Within HSE, Sr2Co3Sb4 [P-4m2] is found to have a theoretical Eg of 0.00 eV.

Ti₃Pd₅ [No. 123] was studied in r2SCAN+SOC, where its theoretical Eg equals 0.00 eV.

CaAg₂S₂ [No. 141] was studied in HLE17, where its theoretical Eg equals 2.47 eV.

NbMoWSSe₅ [No. 8] ((001)-plane biaxial strain: +2.4%) was studied in GFN1-xTB (tight binding) (remark: doubtful: the average over energy may be far from the value at the Fermi level itself, and can even change the other way), where its density of states N(E) averaged over approximately EF ± 0.2 eV equals 0.659 states/eV per atom.

Within PET-MAD-S 1.6 (machine-learned potential), Pt₁₀CdIn [No. 65] ((001)-plane biaxial strain: +0.8%) is found to have an atomic volume of 16.0 Å³/atom.

Within GGA-PBEsol, Cr3SnN [Pm-3m] is found to have an atomic volume of 11.7 Å³/atom.

Within SCAN, GaAl₃N₂P₂ [No. 156] ((112̄0)-plane biaxial strain: -1.5%) is found to have a theoretical Eg of 0.00 eV.

Within TPSSh, Al8N4AsP3 [Cm] (+1.5% uniaxial strain along [010]) is found to have a theoretical smallest direct gap of 0.712 eV.

C₃H₃IO₂ [No. 64] (pressurized to 0.5 GPa) was studied in vdW-DF-cx (remark: doubtful), where its directional harmonic mean hole mass ⟨1/mh*⟩⁻¹ equals 2.720 m₀.

HfO₂ [No. 60] ([001] axis strained uniaxially by +1.5%) was studied in DD-RSH-CAM, where its theoretical Eg equals 7.41 eV. In the lab, unstrained HfO2 (P21/c) shows a band gap of 5.9 eV.

Within HSE, a 2D sheet of MgI₂ is found to have a VBM depth below vacuum of 7.13 eV.

ramsdellite TiO₂ ([010] axis strained uniaxially by -1.5%) was studied in DD-r2SCANH, where its theoretical smallest direct gap equals 4.700 eV. In experiments on unstrained TiO2 (anatase, I41/amd), the smallest direct gap is 3.5 eV.

Fe₃CoPdMn [No. 156] was studied in HSE, where its atomic volume equals 13.6 Å³/atom.

Within PET-MAD-S 1.6 (machine-learned potential), Ba₂IrO₄ [No. 139] is found to have an atomic volume of 15.3 Å³/atom.

Within HSE06+BSE, AgAlS₂ [No. 160] is found to have a reflectance at 589 nm of 23.90 % and a refractive index at 589 nm of 2.913. Experiment gives AgAlS2 (chalcopyrite, I-42d) a refractive index of 2.3.

Within HSE, post-perovskite MgGeO₃ [No. 63] ((100) plane strained biaxially by +2%, remaining dimensions unchanged) is found to have a theoretical Eg of 4.37 eV. In the lab, unstrained MgGeO3 (Pbca) shows an optical gap of 5.68 eV (polycrystal, 295 K, diffuse reflectance).

InGaAlSb₃ [No. 8] ([001] axis strained uniaxially by +3%) was studied in evGW0@r2SCAN, where its theoretical smallest direct gap equals 1.029 eV.

InFeIr₂ [No. 123] (P4/mmm ordered phase, 33% dissimilar pairs) was studied in PBEsol+DMFT, where its maximum long-time d-shell magnetic moment in the paramagnetic phase equals 2.189 μB and its largest equal-time local magnetic moment of any d shell equals 2.570 μB.

Ba₆As₃P [No. 8] was studied in r²SCAN, where its theoretical smallest direct gap equals 0.612 eV.

YIn₂As₃ [No. 139] was studied in SevenNet-l3i5 (machine-learned potential), where its atomic volume equals 24.4 Å³/atom.

Within GGA-PBEsol, MnIrP [P-62m] is found to have an atomic volume of 13.0 Å³/atom.

Co₄Ni₂Pd₃ [No. 71] was studied in MACE-MPA-0 (machine-learned potential), where its compression modulus equals 177 GPa.

Within TASK, CsMg₃ZnBiAs₂ [No. 25] is found to have a directional harmonic mean hole mass ⟨1/mh*⟩⁻¹ of 0.433 m₀.

Within PBEsol+DMFT, Y₂Ru₂O₇ pyrochlore ([001] axis strained uniaxially by -1%) is found to have a maximum long-time d-shell magnetic moment in the paramagnetic phase of 1.666 μB and a largest equal-time local magnetic moment of any d shell of 2.071 μB.